Simulation summary

FeCoPtNi (Pmmm), -1% uniaxial strain along [010]; LDA; atomic volume: 11.5 Å³ per atom
In₅Sn (R32, No. 155); PBE; atomic volume: 27.7 Å³ per atom
InGaN₂ (Cm, No. 8); MACE-MPA-0 (machine-learned potential); atomic volume: 13.8 Å³ per atom
Mg₃Al₂N₄ (C2/c, No. 15), uniaxially strained by +1.2% along [100]; PET-OMAD-S (machine-learned potential); atomic volume: 10.9 Å³ per atom
ZrCo₆Ge₃Si₃ (P-6m2, No. 187), 6 GPa; SevenNet-0 (machine-learned potential); atomic volume: 12.4 Å³ per atom
HfNb₂MoN₄ (P2/m, No. 10), +2% equibiaxial strain in (001); PBEsol; atomic volume: 11.0 Å³ per atom
Sr₃HfTi₂O₉ (P4/mmm, No. 123), -0.8% equibiaxial strain in (110); MACE-MPA-0+D3(BJ) (machine-learned potential); atomic volume: 12.6 Å³ per atom
ZnS (P63mc), +0.8% biaxial strain in the (0001) plane; Stillinger-Weber (force field); atomic volume: 19.9 Å³ per atom [expt.: unstrained ZnS (16-layer polytype, P63mc): volume = 19.78 Å³/atom (diffraction)]
YSc₂B₃N₆ (C2, No. 5); PET-OMat-S (machine-learned potential); atomic volume: 13.3 Å³ per atom
yttrium oxide (Y₂O₃) (P-42₁c, No. 114); PBEsol; atomic volume: 17.5 Å³ per atom [expt.: Y2O3 (Ia-3): volume = 15.07 Å³/atom (298 K, diffraction)]
PtFe3 (P2/m); PBE; atomic volume: 13.1 Å³ per atom [expt.: PtFe3 (Pm-3m): volume = 14.49 Å³/atom (diffraction)]
Sr₂Hf₂SiCl₅ (Immm, No. 71); PBEsol; atomic volume: 23.5 Å³ per atom